Calculated properties

r2SCAN meta-GGA gives BeSnP2 (I-42d) a shear modulus (Hill average) of 55.21 GPa, a Young's modulus (Hill average) of 134.4 GPa, an elastic constant C11 of 132.9 GPa, an elastic constant C12 of 53.52 GPa and an elastic constant C13 of 51.57 GPa.
rSCAN gives PbZn3S2Se2 (Pm, no. 6) a theoretical smallest direct gap of 2.051 eV.
vdW-DF3-opt2 gives BaAuGe3 (I4mm, no. 107) a density of states within about 0.4 eV of the Fermi level of 0.288 states/eV per atom.
r2SCAN meta-GGA gives Nb3Pd (Pm-3n, no. 223) a formation energy of -0.17 eV/atom.
GGA-PBEsol predicts that TiNb4CN4 (P3m1, no. 156) has a density of states within about 0.2 eV of the Fermi level of 0.481 states/eV per atom, a shear modulus (Hill average) of 187.0 GPa, a Young's modulus (Hill average) of 467.6 GPa, an elastic constant C11 of 556.7 GPa, an elastic constant C12 of 204.0 GPa and an elastic constant C13 of 125.5 GPa. When TiNb4CN4 (alloy, Fm-3m) is measured, the Young's modulus is 460 GPa (sound velocity).
r2SCAN meta-GGA gives Ga2AlPAs2 (I-4m2, no. 119) (under biaxial strain of -0.8% in the (001) plane) a volume of 21.7 Å³/atom.
rSCAN predicts that ordered Cs0.25Rb0.25Li0.5Br0.75Cl0.25 (Amm2, no. 38) (remark: doubtful) has a hole mass (harmonic mean over directions) of 1.890 m_e.
r2SCAN meta-GGA predicts that Ti3MoIr2 (Cmmm, no. 65) ((001) biaxial strain, ε_∥ = +1%, ε_⊥ = 0) has a theoretical band gap of 0.00 eV.
WC predicts that InAuSn (F-43m, no. 216) has a density of states within about 0.2 eV of the Fermi level of 0.350 states/eV per atom and a mean Fermi velocity of 10.66 10⁵ m/s.
r2SCAN meta-GGA predicts that SrTa2S5O (Cm) (+2% uniaxial strain along [001]) has a volume of 22.6 Å³/atom.
MACE-MPA-0 (machine-learned potential) predicts that Sn4MgSe2Te3 (R3m, no. 160) has a formation energy of -0.47 eV/atom.
HSE06 hybrid DFT gives CdSeO4 (Pmn2_1, no. 31) (remark: doubtful: it includes the strain energy of another functional's geometry) a formation energy of -0.90 eV/atom. In experiments on CdSeO4 (phase not stated), the formation enthalpy is -151.3 kcal/mol (298 K).
PET-OMAD-S (machine-learned potential) predicts that ordered Hf0.25Ti0.75P (Pm-3m, no. 221) has a bulk modulus of 150 GPa.
HSE06 hybrid DFT predicts that Lu4S4TeSe (C2/m) has a volume of 27.3 Å³/atom.
PET-MAD-S 1.6 (machine-learned potential) gives LaMg2Zn2 (I4/mmm, no. 139) a formation energy of -0.31 eV/atom.
GGA-PBEsol predicts that ordered In0.5Al1.5NSb (R3m, no. 160) has a volume of 19.6 Å³/atom.
GFN1-xTB (tight binding) predicts that ordered Sn0.25Si0.25Ge0.5 (Pmn2_1, no. 31) has a volume of 25.5 Å³/atom.
HSE06 hybrid DFT gives GeS2 (P4_12_12, no. 92) a volume of 24.4 Å³/atom. Measurements on GeS2 (I-42d) find a volume of 22.88 Å³/atom (diffraction).
HSE12s+SOC gives MgNb2O6 (C2/m, no. 12) (remark: doubtful) an electron effective mass of 1.53 m_e.
HSE06 hybrid DFT predicts that W4C3 (I4/mmm, no. 139) has a density of states within about 0.2 eV of the Fermi level of 0.309 states/eV per atom.
HSE06 hybrid DFT gives Fr2AuCl5 (P4/mmm, no. 123) (at the lattice parameters of Fr2CuCl5) a lowest optical phonon at the zone centre (negative if imaginary) of -233.2 cm⁻¹.
HSE06 hybrid DFT gives Cd2Si2PSbAs2 (C2) (+1% uniaxial strain along [010]) a lattice constant a of 12.37 Å, a lattice constant b of 6.021 Å, a lattice constant c of 5.979 Å, a density of 4.894 g/cm³, a mean distance to the nearest neighbour of 2.406 Å and a shortest distance from Cd to its first shell of neighbours of 2.568 Å.
r2SCAN meta-GGA predicts that rock-salt InSe (Fm-3m) (+3% uniaxial strain along [001]) has a density of 6.341 g/cm³, a mean distance to the nearest neighbour of 2.899 Å, a shortest distance from In to its first shell of neighbours of 2.899 Å, a longest distance from In to its first shell of neighbours of 3.019 Å and a mean transverse strain of -1.109 %. When unstrained InSe (phase not stated) is measured, the density is 5.55 g/cm³.
PBEsol+SOC predicts that SrIrCuZn (R3m) (-1% uniaxial strain along [1-100]) has a theoretical band gap of 0.00 eV.
optB88-vdW gives InGaZnO4 (R3m, no. 160) (under biaxial strain of -0.5% in the (10-10) plane) a theoretical smallest direct gap of 1.332 eV. Experimentally, unstrained InGaZnO4 (R-3m) has a band gap of 3.5 eV (single crystal).
DFT-LDA predicts that Zr4S5Se3 (Pm) has a theoretical smallest direct gap of 0.526 eV.
r2SCAN+rVV10 predicts that ordered In0.75Al0.25N (P-43m, no. 215) (under biaxial strain of +1% in the (001) plane) has a volume of 14.2 Å³/atom.
r2SCAN meta-GGA gives NiAs-type AlAs (P63/mmc) a formation energy of -0.31 eV/atom. In the lab, AlAs (F-43m) shows a formation enthalpy of -27.8 kcal/mol (298 K).
SevenNet-0 (machine-learned potential) predicts that SrPdPt2O6 (Cmmm, no. 65) (under biaxial strain of +3% in the (100) plane) has a lowest optical phonon at the zone centre (negative if imaginary) of 80.73 cm⁻¹.
PET-OMat-S+D3(BJ) (machine-learned potential) gives MgCd2SSe2 (Cmc2_1, no. 36) a bulk modulus of 53 GPa.
HSE03 gives Tl2Se (P-3m1, no. 164) a lowest optical phonon at the zone centre (negative if imaginary) of 44.72 cm⁻¹.
GGA-PBEsol gives HfAg2 (P6/mmm) an elastic Debye temperature of 256.3 K.